[B3LYP] rhombohedral HgBe3S3Se (R3m): calculated lowest direct band-gap energy E_dir = 2.521 eV, shear modulus (VRH average) = 43.01 GPa, Young's modulus (Voigt–Reuss–Hill average) = 107.7 GPa, elastic stiffness constant C11 = 121.0 GPa, elastic stiffness constant C12 = 39.46 GPa, elastic stiffness constant C13 = 39.05 GPa
[r2SCAN] Mg3BN3 (P4/mmm), +2.4% uniaxial strain along [110]: mean atomic volume = 10.7 A^3/atom; vs measured: unstrained Mg3BN3 (P63/mmc): volume = 12.46 Å³/atom (diffraction)
[BEEF-vdW] trigonal Ba3Au2Zn2As4 (P-3m1): compression modulus = 46 GPa
[r²SCAN+D3(BJ)] monoclinic V2S5 (P21/m): mass density = 3.097 g/cc, ⟨dNN⟩ = 2.150 Å, cell parameter a = 7.507 Å, b = 4.465 Å, cell length c = 8.394 Å, ∠(a, c) of the conventional cell = 91.98 degrees; vs measured: V2S5 (phase not stated): density = 3 g/cm³ (specific gravity)
[r2SCAN] monoclinic Au3AlGa2O6 (C2/m) (remark: without LO-TO splitting): maximum zone-center phonon frequency (no LO-TO splitting) = 692 cm-1
[PBEsol] hexagonal RbIBr2 (P63/mmc), lattice parameters set to KIBr2 values (remark: without LO-TO splitting): maximum zone-center phonon frequency (no LO-TO splitting) = 217 cm-1
[HISS] TiPtSi (F-43m): calculated band gap = 1.92 eV
[HSE06] AgHg2AlSe2S2 (Cm): enthalpy of formation = -0.50 eV per atom
[HSE06] orthorhombic Ti3Rh2NiGaAl2 (Amm2): enthalpy of formation = -0.86 eV per atom
[LAK] TiAl3-type Pd3In, +2.25% uniaxial strain parallel to [110]: D(E) averaged from about 0.2 eV below to about 0.2 eV above EF = 0.328 states/eV per atom, average vF = 7.917 10⁵ m/s
[r2SCAN] monoclinic CdZn5SSe5 (Pm): mean atomic volume = 23.1 A^3/atom
[r²SCAN+SOC] rhombohedral Ge5S2Se3 (R-3m) (remark: doubtful: it includes the strain energy of another functional's geometry): enthalpy of formation = -0.14 eV per atom
[PBEsol] monoclinic MgAs3P (Pc): mean atomic volume = 22.1 A^3/atom
[optB88-vdW] orthorhombic MnFePt (Imm2), lattice parameters set to MnFeNi values (remark: doubtful: the run may have ended in a false, metastable or unconverged electronic or spin state): net magnetization = 0.00 μ_B/atom
[vdW-DF-cx] trigonal NiCu3Ag2 (P-3m1): D(E) averaged from about 0.2 eV below to about 0.2 eV above EF = 0.465 states/eV per atom
[PBEsol] trigonal Mo3Ta2NbC6 (P-3m1): D(E) averaged from about 0.4 eV below to about 0.4 eV above EF = 0.453 states/eV per atom, shear modulus (VRH average) = 200.4 GPa, Young's modulus (Voigt–Reuss–Hill average) = 504.0 GPa, elastic stiffness constant C11 = 594.9 GPa, elastic stiffness constant C12 = 205.2 GPa, elastic stiffness constant C13 = 241.4 GPa
[r2SCAN] rhombohedral Y2OH4 (R-3m): mass density = 4.816 g/cc, ⟨dNN⟩ = 2.170 Å, cell parameter a = 3.555 Å, cell length c = 18.70 Å, mean O-site bond distance (CN = 14) = 2.581 Å
[HSE06] trigonal Hf6CNO (P312), -4.5% uniaxial strain parallel to [1-100]: D(E) averaged from about 0.2 eV below to about 0.2 eV above EF = 0.485 states/eV per atom, elastic strain energy = 29.16 meV atom⁻¹, uniaxial stress (+ tensile, − compressive) = -13.25 GPa
[N12] hexagonal ThTlInF6 (P-6), (0001) biaxial strain, ε = +1.5%: average ε∞ = 3.197, mean long-wavelength refractive index = 1.788
[PET-OMat-S (machine-learned potential)] orthorhombic Zn5SSe3Te (Imm2): mean atomic volume = 24.0 A^3/atom
[r2SCAN] cubic SrLaZnIn (F-43m): mean atomic volume = 30.3 A^3/atom
[r²SCAN+D3(BJ)-ATM] moganite (SiO2) (C2/c) (remark: doubtful: it includes the strain energy of another functional's geometry): enthalpy of formation = -3.04 eV per atom; vs measured: SiO2 (phase not stated): formation enthalpy = -910.7 kJ/mol (298 K)
[PBEsol] hexagonal CuHfSn (P63mc): bulk resistivity at room temperature = 32.6 μΩ-cm
[PBEsol] cubic BaSrRhNiO6 (F-43m): D(E) averaged from about 0.2 eV below to about 0.2 eV above EF = 0.579 states/eV per atom, spin polarisation of the electronic states near the Fermi level = -44.28 %, shear modulus (VRH average) = 64.07 GPa, Young's modulus (Voigt–Reuss–Hill average) = 167.0 GPa, elastic stiffness constant C11 = 197.2 GPa, elastic stiffness constant C12 = 113.9 GPa